Computed values

## rhombohedral ordered Mg0.2Zn0.8Se [R-3m]
SevenNet-0 (machine-learned potential) results
volume: 19.7 Å³ per atom

## cubic barium hexafluorosilicate [Fm-3m]
GGA-PBEsol results
volume: 19.3 Å³ per atom
experiment: BaSiF6 (R-3m): volume 13.08 Å³/atom (diffraction)

## rhombohedral Al3In2P4Sb [R3m], (11-20) plane strained biaxially by +1%
HSE results
strain normal to the (11-20) plane: -0.607 %

## monoclinic Ga2InSc6S3 [C2/m]
DFT-LDA results
remark: doubtful: it includes the strain energy of another functional's geometry
energy of mixing from Sc2InS and Sc2GaS in the R-3m structure: 19.88 meV/atom

## orthorhombic RuTi3 [Immm], (001) plane strained biaxially by -2%
r²SCAN results
lowest optical phonon at the zone centre (negative if imaginary): 175.5 cm⁻¹

## hexagonal CdCuLu [P6_3/mmc]
GGA-PBEsol results
volume: 19.1 Å³ per atom

## tetragonal AlB2N2P [I-4m2], uniaxial [001] strain of -1.5%
r²SCAN results
mean transverse strain: 0.401 %

## BaNiSn2Ge [I4mm], on the lattice of SrNiSn2Ge
r²SCAN results
phonon-limited resistivity at 300 K: 23.1 μΩ cm